{"compound": "In₃MgSr₂", "space_group": "#8", "method": "AM05", "near-Fermi-level density of states (DOS, window half-width ≈ 0.4 eV) [states/eV per atom]": 0.439}
{"compound": "In₃Ag₃Te₅Se", "space_group": "#8", "method": "PBEsol", "bulk modulus [GPa]": 63}
{"compound": "BaMg3C4N8", "space_group": "R-3m", "method": "PBEsol", "relative permittivity εr (electronic contribution, averaged over directions)": 3.517, "n∞ (orientational average)": 1.875, "birefringence (ne − no)": 0.480}
{"compound": "HfSrO₃", "space_group": "#63", "system": "+1.5% biaxial strain parallel to (010)", "method": "r2SCAN", "length of lattice vector a [Å]": 8.252, "b-axis lattice constant [Å]": 8.139, "cell length c [Å]": 8.306, "volumetric mass density [g/cc]": 7.479, "nearest-neighbor distance averaged over all atoms [Å]": 2.191, "minimum first-shell coordination distance d_min of Hf [Å]": 2.066, "experimental value": "unstrained HfSrO3 (orthorhombic perovskite, Pnma): density 7.6 g/cm³"}
{"compound": "CsKLi2ZrTe4", "space_group": "P2", "method": "r2SCAN", "cell volume per atom [A^3/atom]": 37.3}
{"compound": "ScYGe₂O₇", "space_group": "#5", "method": "r²SCAN+D3(BJ)", "remark": "doubtful: it includes the strain energy of another functional's geometry", "ΔHf [eV/atom]": -2.84}
{"compound": "HgAgPS₄", "space_group": "#7", "method": "rMS-RPBEl", "calculated bandgap [eV]": 1.83, "experimental value": "band gap 2.63 eV (optical band gap)"}
{"compound": "In₃PtPd₂", "space_group": "#164", "method": "r2SCAN", "near-Fermi-level density of states (DOS, window half-width ≈ 0.4 eV) [states/eV per atom]": 0.322, "highest Γ-point phonon frequency of the simulation cell [1/cm]": 152.1, "formation energy referenced to the Pm-3m phases of PdIn and PtIn [meV atom⁻¹]": -19.20}
{"compound": "TiHfN", "space_group": "#65", "method": "r2SCAN", "calculated bandgap [eV]": 0.00}
{"compound": "ZnCP₂", "space_group": "#12", "method": "rVV10", "ΔHf [eV/atom]": 0.48}
{"compound": "InAg₂Cu₂", "space_group": "#8", "method": "PBEsol", "near-Fermi-level density of states (DOS, window half-width ≈ 0.4 eV) [states/eV per atom]": 0.278, "highest Γ-point phonon frequency of the simulation cell [1/cm]": 185.3, "formation energy referenced to the I4/m phases of Ag₄In and Cu₄In [meV atom⁻¹]": 55.70}
{"compound": "GaBa₂O₃Cl", "space_group": "#129", "system": "in the unit cell of Ba₂ScO₃Cl", "method": "r2SCAN", "nearest-neighbor distance averaged over all atoms [Å]": 2.359, "⟨dNN⟩ (Ga site, 5-fold coordination) [Å]": 2.071}